Computed values

r²SCAN predicts that an Al<sub>3</sub>Hf<sub>2</sub>C<sub>4</sub>(0001) slab [P6<sub>3</sub>/mmc] has a non-dissociative N<sub>2</sub> adsorption energy with the r2SCAN functional of -0.25 eV.

r2SCAN+U gives W<sub>2</sub>ZnO<sub>6</sub> [Pmn2<sub>1</sub>] a formation energy per atom of -1.94 eV per atom.

HSE06 predicts that TaNd<sub>3</sub>O<sub>4</sub>Cl<sub>6</sub> [P6<sub>3</sub>/m] (remark: 4f levels left out) has a computed E<sub>gap</sub> of 5.10 eV.

HSE06+D3 predicts that SbOF [Pbca] has a formation energy per atom of -1.79 eV per atom.

r²SCAN predicts that InSiTe<sub>3</sub> [P-31m] has a volume per atom of 32.9 Å³/atom.

HSE06 gives Sr2Al2SiO7 [P21] a computed minimum direct energy gap of 6.20 eV, a computed electronic band gap E<sub>g</sub> with SOC included of 5.99 eV, a ρ of 3.78 g/cc and an E<sub>hull</sub> (compound itself excluded from the hull) of -23 meV/atom. Experiment gives Sr2Al2SiO7 (tetragonal, P-421m) an optical gap of 5.72 eV (powder, host absorption edge, undoped, diffuse reflectance).

r2SCAN+rVV10 gives an α-Zn<sub>2</sub>BaAs<sub>2</sub>(010) slab an ionization potential of 3.76 eV.

a learned potential, on slabs that it relaxed and DFT didn't gives TaMg<sub>2</sub>N<sub>3</sub> [Cmc2<sub>1</sub>] an average surface energy of the equilibrium crystal shape from slabs relaxed with a machine-learned potential rather than DFT of 1.882 J m⁻², a percentage area of the dominant form in the equilibrium habit, from slabs optimised with a machine-learned interatomic potential and not DFT of 36 %, an equilibrium crystal shape (ECS) flatness (slabs relaxed by ML potential, not DFT) of 1.31, an equilibrium morphology elongation (slabs optimised with an ML potential, not with DFT) of 1.06 and an ECS sphericity from MLFF-relaxed slabs without DFT relaxation of 0.91.

r²SCAN gives WTa [Cmmm] a volume per atom of 16.8 Å³/atom.

r2SCAN+rVV10 gives Y<sub>2</sub>PbTe<sub>4</sub> [P2/m] a magnetic moment of 0.00 μB/atom.

r2SCAN+rVV10 predicts that Bi<sub>8</sub>Ge<sub>7</sub>NbTe<sub>20</sub> [Cm] has a monolayer ionization potential of 4.35 eV, a vacuum level difference across the freestanding monolayer of 0.01 eV, a computed E<sub>g</sub>(monolayer) − E<sub>g</sub>(bulk) of 0.07 eV, a total magnetic moment per area of an isolated single layer of 4.7 μB per nm² and an exfoliation energy of 19.5 meV/Å².

r²SCAN predicts that HT-PtTiGe [Pnma] (NM calculation) has a ρ of 11.22 g/cc, an E<sub>coh</sub> of 5.59 eV per atom and a total density of states (TDOS) at E<sub>F</sub> of 0.124 per eV per atom.

r²SCAN predicts that Sn<sub>3</sub>V<sub>12</sub>Si [Pmmm] has a bulk modulus K of 152 GPa.

the study of adsorption in HSE06 (starting from r2SCAN+rVV10's structures) gives a Mo<sub>2</sub>SeS<sub>3</sub>(11-20) slab [P3m1] an E<sub>ads</sub>(H) from HSE06 of -0.84 eV.

a fit to the RPA's screening (on r2SCAN's bands) gives TaAgCs<sub>2</sub>Se<sub>4</sub> [Fddd] an inverse screening length of 1.16 Å⁻¹.

r²SCAN predicts that Fe<sub>2</sub>CaSiC [Cmcm] has a magnetic moment of 0.00 μB/atom.

r²SCAN gives Na<sub>3</sub>B<sub>5</sub>O<sub>8</sub>S [P2<sub>1</sub>/c] a modulus of rigidity of 28 GPa and a tensile modulus of 68 GPa.

r²SCAN gives a neutral S vacancy in Cu6Cd3SnGe2S12 [I-42m] a change in total supercell magnetisation on introducing a vacancy of 0.00 μ_B.

HSE06+D3 predicts that Cd<sub>2</sub>SbBr [I-42d] has a volume per atom of 33.2 Å³/atom.

r²SCAN gives GaAg<sub>2</sub>BSe<sub>4</sub> [I-4] a bulk modulus K of 66 GPa.

r²SCAN gives Pt<sub>5</sub>TaTi<sub>2</sub> [P4/mmm] a bulk modulus K of 248 GPa.

r²SCAN predicts that Sr2NiRh [R3m] (remark: the magnetic order is undecided) has a maximum local moment m<sub>max</sub> of 0.18 μ_B, a μ<sub>0M</sub> of 0.00 T, an absolute value of the spin polarization at E<sub>F</sub> of 0.00 % and an energetic preference for ferromagnetism over the lowest-lying alternative ordering of 0.0 meV per magnetic atom.

r2SCAN+rVV10 gives ZnTi<sub>2</sub>N [Cmcm] a ρ of 5.82 g/cc, an E<sub>hull</sub> (compound itself excluded from the hull) of -7 meV/atom, an E<sub>coh</sub> of 5.29 eV per atom and a total density of states (TDOS) at E<sub>F</sub> of 0.52 per eV per atom.

r²SCAN predicts that AlIrU [P-62m] has a maximum local moment m<sub>max</sub> of 1.93 μ_B, a μ<sub>0M</sub> of 0.00 T, an absolute value of the spin polarization at E<sub>F</sub> of 0.00 % and an energetic preference for ferromagnetism over the lowest-lying alternative ordering of -10 meV per magnetic atom. Experiment gives it an ordered moment of 0.93 μB (for U, neutron diffraction) and a saturation moment per atom of 0.32 μB (magnetization).

r²SCAN predicts that Y2O2Te [I4/mmm] has a magnetic moment of 0.00 μB/atom.

r2SCAN+rVV10 gives a neutral vacancy on the B sublattice (V<sub>B</sub>) in Ba<sub>3</sub>BO<sub>3</sub>As [P6<sub>3</sub>/mmc] a change in total supercell magnetisation on introducing a vacancy of 0.60 μ_B.

r2SCAN+rVV10 gives Al<sub>2</sub>AuSc [Cmcm] a bulk modulus K of 116 GPa.

RPBE gives a fluorite-type CoSi<sub>2</sub>(111) slab [Fm-3m] an adsorption energy of atomic hydrogen at the GGA-RPBE level of -0.379 eV, a CO adsorption energy (RPBE) of -1.33 eV and a relative adsorption energy E<sub>ad</sub>(H) − E<sub>ad</sub>(CO) at the RPBE level of 0.95 eV.

r²SCAN predicts that the (20-21) surface of Al4GeC4 [P63mc] (remark: may be polar) has a surface energy γ of 2.02 J m⁻².

r²SCAN gives NiCa [R-3m] (remark: the magnetic order is undecided) a maximum local moment m<sub>max</sub> of 0.17 μ_B, a μ<sub>0M</sub> of 0.03 T, an absolute value of the spin polarization at E<sub>F</sub> of 29 % and an energetic preference for ferromagnetism over the lowest-lying alternative ordering of 0.0 meV per magnetic atom.

r²SCAN gives hexagonal close-packed Ni a modulus of rigidity of 93 GPa and a tensile modulus of 243 GPa. When Ni (Fm-3m) is measured, the Young's modulus is 207 GPa (bulk). When Ni (fcc, Fm-3m) is measured, the shear modulus is 75.8 GPa.

r²SCAN gives Ru5Ir [P-62m] a modulus of rigidity of 207 GPa and a tensile modulus of 519 GPa.